Task: estimate the r2SCAN+rVV10 result for Bi2GeO5 (No. 36) (+1% (001) biaxial strain).
Answer: mean atomic volume 14.5 Å³ per atom
Experimentally, unstrained Bi2GeO5 (Cmc21) has a volume of 14.46 Å³/atom (diffraction).

Q: What does GGA-PBEsol give for MgCu2SiS2Te2 (No. 5)?
A: The mean atomic volume is 22.3 Å³ per atom.

Q: What does PET-OMat-S (machine-learned potential) give for W2Co3Al (No. 65)?
A: The mean atomic volume is 12.7 Å³ per atom.

Task: estimate the r²SCAN result for Co3Si (No. 194) (+3% (10-10) biaxial strain).
Answer: mean atomic volume 10.5 Å³ per atom

Q: What does r2SCAN+D4+SOC give for Au4Al (No. 65)?
A: The mean atomic volume is 17.7 Å³ per atom.
When Au4Al (P213) is measured, the volume is 16.59 Å³/atom (diffraction).

Q: What does r2SCAN-L give for AuInSn2 (No. 99)?
A: The mean atomic volume is 24.5 Å³ per atom.

Task: estimate the LDA result for CdScS2 (R-3m).
Answer: mean atomic volume 19.1 Å³ per atom

Task: estimate the r²SCAN result for ordered Mg0.5Zn0.5O (No. 115) (at a pressure of 15 GPa).
Answer: mean atomic volume 10.2 Å³ per atom

Q: What does HSE06 give for Ti2Mo2N3 (No. 139)?
A: The mean atomic volume is 10.5 Å³ per atom.

Task: estimate the LDA result for 3R-tungsten(IV) sulfide (No. 160).
Answer: mean atomic volume 17.1 Å³ per atom
In experiments on WS2 (R3m), the volume is 17.74 Å³/atom (diffraction).

Task: estimate the GGA-PBEsol result for BaO (P63/mmc).
Answer: mean atomic volume 24.1 Å³ per atom

Q: What does GGA-PBEsol give for ordered Si0.5Sn0.5 (No. 44) (under uniaxial strain of -4.5% in the [001] direction)?
A: The mean atomic volume is 27.7 Å³ per atom.

Q: What does GGA-PBEsol give for ordered K0.5Li0.5SnBr3 (No. 146)?
A: The mean atomic volume is 32.4 Å³ per atom.

Task: estimate the r²SCAN result for WIr3 (No. 221).
Answer: mean atomic volume 14.6 Å³ per atom
In experiments on WIr3 (P63/mmc), the volume is 14.35 Å³/atom (diffraction).

Q: What does r²SCAN give for TlSbF4 (No. 5) (+1% (001) biaxial strain)?
A: The mean atomic volume is 19.7 Å³ per atom.
Experiment gives unstrained TlSbF4 (P21/c) a volume of 18.04 Å³/atom (diffraction).

Task: estimate the LDA result for Pb4ZnS5 (No. 79).
Answer: mean atomic volume 23.6 Å³ per atom